Computed values

Hf3ZrSe8 (C2/m)
functional: DFT-HSE06
calculated minimum direct band gap: 1.288 eV

Cs2Se (P63/mmc), at 1 GPa
functional: rVV10
calculated energy gap: 1.94 eV

3C-GaP, -3% biaxial strain in the (001) plane
functional: PET-OMat-S (machine-learned potential)
softest optical mode frequency at q = 0 (negative if unstable): 356.9 cm^-1

AsCaNaO4 (Pnma, #62), +3% biaxial strain in the (001) plane
functional: DFT-PBE
calculated minimum direct band gap: 3.635 eV

PdSSe (P21/c, #14)
functional: rev-vdW-DF2
minimum first-shell distance around Pd: 2.380 Å
maximum first-shell Pd–neighbour separation r_max: 2.466 Å

Sn3Ge8C (Pm)
functional: PBE+D3
DOS within ~0.4 eV of EF: 0.149 states/eV per atom

CaSeO4 (I41/a), on the lattice of CaMoO4
functional: HSE06@PBE
calculated minimum direct band gap: 5.158 eV

B2 IrY
functional: rVV10
cell volume per atom: 20.7 A^3/atom
expt.: volume 19.65 Å³/atom (diffraction)

HfGeO4 (Cmmm)
functional: BLYP
calculated energy gap: 1.36 eV

FK (Fm-3m, #225)
functional: DFT-r2SCAN
cell volume per atom: 18.8 A^3/atom
expt.: volume 19.11 Å³/atom (diffraction)

HfN3VZr (Imm2, #44)
functional: SevenNet-l3i5 (machine-learned potential)
heat of formation: -1.47 eV atom⁻¹

ordered PbGe0.25Sn0.75 (P2, #3), -1% uniaxial strain along [001]
functional: LAK
DOS within ~0.2 eV of EF: 0.140 states/eV per atom

ordered Li6W0.5Mo0.5N4 (P-4m2, #115)
functional: DFT-PBEsol
heat of formation: -0.84 eV atom⁻¹

ScBiAl2O6 (I-42m), at 10 GPa
functional: RPBE
calculated minimum direct band gap: 2.913 eV

Sc3PbC (Pm-3m), +1.5% biaxial strain in the (001) plane
functional: PW91
DOS within ~0.2 eV of EF: 0.540 states/eV per atom
strain energy per atom: 5.903 meV atom⁻¹
average in-plane stress (σxx + σyy)/2 (tensile > 0): 3.193 GPa

Mn4Si2V (P42nm, #102)
functional: DFT-PBE
heat of formation: -0.25 eV atom⁻¹

GeSe6SiSn (P2, #3), -0.8% biaxial strain in the (100) plane
functional: PBEsol+D3(BJ)
remark: doubtful: the gap is so narrow that the bands may be inverted
hole effective mass mh* harmonically averaged over directions: 0.996 m0

Ge5Si (Imm2, #44), -0.5% biaxial strain in the (001) plane
functional: GFN1-xTB (tight binding)
softest optical mode frequency at q = 0 (negative if unstable): 63.93 cm^-1

Ga3Li (Pm-3m, #221)
functional: DFT-r2SCAN
cell volume per atom: 16.2 A^3/atom

TiNbRu4Al2 (P4/mmm)
functional: revTPSS
remark: doubtful: it includes the strain energy of another functional's geometry
heat of formation: -0.72 eV atom⁻¹

polar orthorhombic HfO2 (Pca21, #29)
functional: MACE-MPA-0+D3(BJ) (machine-learned potential)
Voigt–Reuss–Hill shear modulus: 111.3 GPa
E_Hill: 286.0 GPa
Poisson's ratio νH in the Hill approximation: 0.285
longitudinal wave speed cL in a polycrystal: 5.928 km s⁻¹
transverse sound velocity vt of the polycrystalline aggregate: 3.251 km s⁻¹
Debye temperature ΘD from the average sound velocity: 484.2 K
expt.: HfO2 (P21/c): shear modulus 109.2 GPa (powder, sonic resonance at room temperature), Debye temperature 484 K (polycrystal, from elastic constants, from sonic-resonance elastic moduli); HfO2 (phase not stated): Young's modulus 220 GPa, Poisson's ratio 0.2

Br2Cu2O (Pmmm, #47)
functional: rev-vdW-DF2
cell volume per atom: 21.6 A^3/atom

Fe2CoMn (P4/mmm)
functional: DFT-PBEsol
softest optical mode frequency at q = 0 (negative if unstable): 210.7 cm^-1

ordered Ti0.5Zr0.5O2 (R-3m, #166)
functional: DFT-PBE
remark: doubtful: it includes the strain energy of another functional's geometry
heat of formation: -3.04 eV atom⁻¹
expt.: ZrTiO4 (alloy, Pbcn): formation enthalpy -2024 kJ/mol (298 K, oxide-melt solution calorimetry)

As2Ni (C2/c, #15)
functional: DFT-PBEsol
cell volume per atom: 17.1 A^3/atom
expt.: As2Ni (Pnnm): volume 16.29 Å³/atom (diffraction)

InVTe4 (P21/m), no spin
functional: LDA (VWN)
DOS within ~0.4 eV of EF: 0.768 states/eV per atom

CrOBr, sheet, -3% biaxial strain in its plane
functional: PBE+U
hole effective mass mh* harmonically averaged over directions: 0.774 m0
largest local magnetic moment (spin contribution): 2.971 μB
strain energy per atom: 21.88 meV atom⁻¹
average in-plane stress (tensile positive): -5.706 N/m

Hf3N4Sc (Pm-3m, #221), on the lattice of Hf3TiN4
functional: DFT (LDA)
DOS within ~0.2 eV of EF: 0.247 states/eV per atom

Ba3O9SnTi2 (Cmmm, #65)
functional: MACE-MPA-0+D3(BJ) (machine-learned potential)
heat of formation: -3.02 eV atom⁻¹

cubic antiperovskite AsCa3N
functional: DFT-PBEsol
cell volume per atom: 20.9 A^3/atom
expt.: AsCa3N (Pnma): volume 21.45 Å³/atom (diffraction)

hexagonal SZn, +2.4% uniaxial strain along [11-20], other dimensions held
functional: PET-OMAD-S (machine-learned potential)
softest optical mode frequency at q = 0 (negative if unstable): 71.99 cm^-1

NiPtSi (F-43m, #216)
functional: DFT-r2SCAN
remark: doubtful: the cell is unstable against strain in DFT
stiffness matrix element C11: 197.9 GPa
stiffness matrix element C12: 187.9 GPa
stiffness matrix element C44: -28.32 GPa